Task: estimate the PET-OMat-S+D3(BJ) (machine-learned potential) result for Bi2O2BrI (space group P4mm) (remark: without LO-TO splitting).
Answer: highest-frequency Γ mode without LO–TO splitting 453 cm⁻¹

Task: estimate the DFT (PBEsol) result for full-Heusler HfCo2Ga (remark: without LO-TO splitting).
Answer: highest-frequency Γ mode without LO–TO splitting 218 cm⁻¹

Q: What does DFT (LDA) give for ZrNb2C (space group Cmmm)?
A: The density of states N(E) averaged over approximately EF ± 0.2 eV is 0.643 states/eV per atom and the average vF is 3.094 10⁵ m/s.

Task: estimate the mBEEF result for CsNaCdS2 (space group I-4m2).
Answer: formation energy per atom -1.1 eV per atom

Task: estimate the DFT (PBEsol) result for LiGaSe2 (lithium gallium selenide) (space group P3m1).
Answer: softest optical mode frequency at q = 0 (negative if unstable) 48.17 cm⁻¹

Task: estimate the optB88-vdW result for Nb3Au (space group P4/mmm).
Answer: density of states N(E) averaged over approximately EF ± 0.2 eV 0.952 states/eV per atom and average vF 3.697 10⁵ m/s

Q: What does WC give for cadmium silicon phosphide chalcopyrite?
A: The calculated direct gap Eg,dir is 1.240 eV.
In experiments on CdSiP2 (I-42d), the smallest direct gap is 2.71 eV (300 K, reflectance spectra).

Task: estimate the hybrid DFT (HSE06) result for NbNi6Ge (space group P-6m2) (remark: doubtful: it includes the strain energy of another functional's geometry).
Answer: formation energy per atom -0.2 eV per atom

Task: estimate the DFT (PBEsol) result for CsRb2PF6 (space group R3).
Answer: mean atomic volume 20 A^3/atom

Task: estimate the DFT (PBEsol) result for Li2InGaSe2Te2 (space group C2).
Answer: electron band mass 0.21 m_e

Task: estimate the HSE06+D3(BJ) result for Hf2TaVS4Se4 (space group C2/m) (remark: doubtful: the cell and its end members may not have kept one structure).
Answer: enthalpy of mixing ΔH_mix from the P2/m end members HfTaS2Se2 and HfVS2Se2 -60.00 meV atom⁻¹

Q: What does hybrid DFT (HSE06) give for ordered Hf0.5Zr0.5Mo2 (space group F-43m)?
A: The mean atomic volume is 18 A^3/atom.

Q: What does vdW-DF-cx give for Mg2Hg3STe4 (space group R3m)?
A: The formation energy per atom is -0.4 eV per atom.

Task: estimate the DFT (r2SCAN) result for V5WC3 (space group P3m1).
Answer: electron-phonon resistivity at 300 K 26 μΩ-cm

Task: estimate the DFT (r2SCAN) result for 4H-ZnS (space group P63mc) (+2.4% uniaxial strain along [11-20], other dimensions held).
Answer: average nearest-neighbor distance 2.347 Å, shortest center-to-vertex distance in the S coordination polyhedron 2.346 Å and distance from sulfur to the furthest atom in its first coordination sphere 2.359 Å

Task: estimate the hybrid DFT (HSE06) result for Cu2InGaTe4 (space group I-4).
Answer: calculated bandgap 1.6 eV
Measurements on Cu2InGaTe4 (alloy, I-42d) find a band gap of 1.27 eV (film, optical absorption).

Task: estimate the vdW-DF-cx result for Th4N4I3Br (space group I4mm).
Answer: mean atomic volume 25 A^3/atom

Q: What does PBE0 give for AlGaP2O8 (space group C2)?
A: The mean atomic volume is 15 A^3/atom.

Q: What does HISS give for In2Sb2TeSe5 (space group Pm)?
A: The calculated bandgap is 0.7 eV.

Q: What does RPA@r²SCAN give for Ir2Cd3 (space group P-3m1)?
A: The formation energy per atom is 0.2 eV per atom.

Q: What does DFT (PBEsol) give for Tl2PdCl3Br (space group Amm2)?
A: The electron band mass is 0.75 m_e.

Q: What does r²SCAN+D3(BJ)-ATM give for Sn3Si4C3 (space group Cm)?
A: The density of states N(E) averaged over approximately EF ± 0.4 eV is 0.163 states/eV per atom.

Q: What does DFT (PBEsol) give for CsNaPdH2 (space group I4mm) ((001)-plane biaxial strain: +0.75%)?
A: The E_strained − E_unstrained is 0.285 meV atom⁻¹ and the direction-averaged in-plane stress σip (positive for tension) is 0.279 GPa.

Q: What does DFT (PBEsol) give for ordered Ge0.25Sn0.625Si0.125 (space group Cmm2) ((001)-plane biaxial strain: -1.5%)?
A: The mean atomic volume is 31 A^3/atom.